Calculated properties

mBJ run on Ruddlesden-Popper Sr2TiO4 (I4/mmm), at 8 GPa finished: calculated E_g = 3.10 eV; vs observed: Sr2TiO4 (Ruddlesden-Popper n=1 layered perovskite, tetragonal, I4/mmm) at ambient pressure: band gap 3.33 eV (powder, UV-Vis diffuse reflectance)
HSE06@PBE run on barium oxide (BaO) (P63/mmc, no. 194) finished: calculated E_g = 3.58 eV; vs observed: BaO (Fm-3m): band gap 4.2 eV (single crystal)
r²SCAN run on rhombohedral double perovskite Ba2BiTaO6 finished: calculated E_g = 2.81 eV; vs observed: Ba2BiTaO6 (R-3): band gap 3.2 eV (film, 40 nm, optical absorption)
DFT-LDA run on yttrium aluminum nitride (YAlN2) (P3m1, no. 156), -1.5% biaxial strain in the (0001) plane finished: calculated E_g = 1.90 eV
GGA-PBE run on rock-salt LiH finished: calculated E_g = 2.97 eV
optB88-vdW run on tetragonal PbTiO3, +0.8% biaxial strain in the (001) plane finished: calculated E_g = 1.85 eV
GGA-PBE run on cubic Li3Sb finished: calculated E_g = 0.71 eV; vs observed: band gap 1.25 eV (β)
GW (G0W0 from PBE) run on rutile SnO2, at 8 GPa finished: calculated E_g = 2.79 eV; vs observed: SnO2 (P42/mnm): band gap 3.5 eV (n-type electrode)
r²SCAN run on TiSiC2 (R3m, no. 160), -0.75% biaxial strain in the (0001) plane finished: calculated E_g = 1.54 eV
HSE06@PBE run on cooperite (PtS), at 10 GPa finished: calculated E_g = 1.45 eV; vs observed: PtS (tetragonal, B17, P42/mmc) at ambient pressure: optical gap 0.8 eV (polycrystal)
GGA-PBEsol run on MgGeAs2 (I-42d, no. 122) finished: calculated E_g = 0.68 eV
r²SCAN run on ordered Ge0.25Si0.75 (P3m1, no. 156), -3% biaxial strain in the (0001) plane finished: calculated E_g = 0.44 eV
HSEsol run on yttrium nickel antimonide (YNiSb) (F-43m, no. 216), +1.5% uniaxial strain along [001] finished: calculated E_g = 0.41 eV
HSE06@PBE run on ordered Mg0.5Zn0.5O (P4/mmm, no. 123), +1.2% biaxial strain in the (001) plane finished: calculated E_g = 3.34 eV; vs observed: Mg0.5Zn0.5O (alloy, P63mc): band gap 4.5 eV (film)
PBE0@PBE run on antifluorite Li2Se finished: calculated E_g = 4.47 eV
HSE run on lanthanum copper selenide (LaCuSe2) (R-3m, no. 166) finished: calculated E_g = 3.00 eV